Simulation summary

Within Stillinger-Weber (force field), monoclinic Zn4TeSSe2 (Cm) (under uniaxial strain of -1.2% in the [010] direction) is found to have a volume of 23.5 Å³ per atom.
tetragonal Ca2GaO3Br (P4/nmm) (at a pressure of 9 GPa) was studied in r2SCAN meta-GGA, where its volume equals 13.8 Å³ per atom.
tetragonal La5As4Bi (I4/mmm) was studied in SevenNet-0 (machine-learned potential), where its volume equals 31.1 Å³ per atom.
hexagonal Zr6GaP2 (P-62m) was studied in SevenNet-0 (machine-learned potential), where its volume equals 19.5 Å³ per atom.
Within r2SCAN meta-GGA, hexagonal chromium disilicide (under uniaxial strain of -2% in the [11-20] direction) is found to have a volume of 11.4 Å³ per atom. As measured, unstrained CrSi2 (P6422) has a volume of 12.02 Å³/atom (diffraction).
C12H8AgN5O3 (C2) was studied in r2SCAN+D3(BJ), where its volume equals 10.7 Å³ per atom. Measurements on C12H8AgN5O3 (C2) find a volume of 11.46 Å³/atom (293 K, diffraction).
Within DFT-LDA, half-Heusler TiPtGe (F-43m) (under uniaxial strain of +0.75% in the [110] direction) is found to have a volume of 17.1 Å³ per atom.
Within r2SCAN+D3(BJ), C28H32HgO9 (C2) is found to have a volume of 9.1 Å³ per atom.
Within PET-OMat-S (machine-learned potential), monoclinic Cd3Zn2STe4 (Cm) is found to have a volume of 31.3 Å³ per atom.
tetragonal TaNb2Si2 (P4/mbm) (-0.8% equibiaxial strain in (110)) was studied in DFT (PBEsol), where its volume equals 15.4 Å³ per atom.
tetragonal Cu5Ag4 (I4/m) was studied in r2SCAN meta-GGA, where its volume equals 14.3 Å³ per atom.
cubic Ru (ruthenium metal) (Im-3m) was studied in EAM (force field), where its volume equals 13.4 Å³ per atom. Measurements on Ru (P63/mmc) find a volume of 13.57 Å³/atom (diffraction).
AgCu (P4/mmm) was studied in DFT (PBEsol), where its volume equals 14.1 Å³ per atom.
LaMnGe (P4/nmm) (+1% uniaxial strain along [001]) was studied in DFT-LDA, where its volume equals 19.8 Å³ per atom.
Within r2SCAN meta-GGA, tetragonal VGe2 (vanadium digermanide) (I4/mmm) is found to have a volume of 14.5 Å³ per atom.
hexagonal MoNi3 (P63/mmc) was studied in PET-OMat-S (machine-learned potential), where its volume equals 11.8 Å³ per atom. In experiments on MoNi3 (Pmmn), the volume is 11.90 Å³/atom (diffraction).
Within vdW-DF2, ZnSe (I4/mmm) is found to have a volume of 25.3 Å³ per atom. When ZnSe (F-43m) is measured, the volume is 22.76 Å³/atom (diffraction).
Within mBEEF, orthorhombic TiPd3Si5 (Imm2) is found to have a volume of 15.9 Å³ per atom.
C14H4S12 (P-1) was studied in rVV10, where its volume equals 15.2 Å³ per atom. In the lab, it shows a volume of 15.67 Å³/atom (292 K, diffraction).
Within r2SCAN meta-GGA, tetragonal RhPd4Zn5 (P4/mmm) (under uniaxial strain of +2% in the [001] direction) is found to have a volume of 13.9 Å³ per atom.
cubic ZrCo3 (Pm-3m) was studied in r2SCAN meta-GGA, where its volume equals 12.9 Å³ per atom.
TaMoSi2C4 (P3m1) was studied in HSE06 hybrid DFT, where its volume equals 11.9 Å³ per atom.
Within r2SCAN meta-GGA, tetragonal VNb5Sn2 (P-4m2) is found to have a volume of 18.1 Å³ per atom.
Within DFT (PBEsol), tetrataenite (NiFe) (under uniaxial strain of +0.75% in the [110] direction) is found to have a volume of 10.8 Å³ per atom. In experiments on unstrained NiFe (P4/mmm), the volume is 11.49 Å³/atom (diffraction).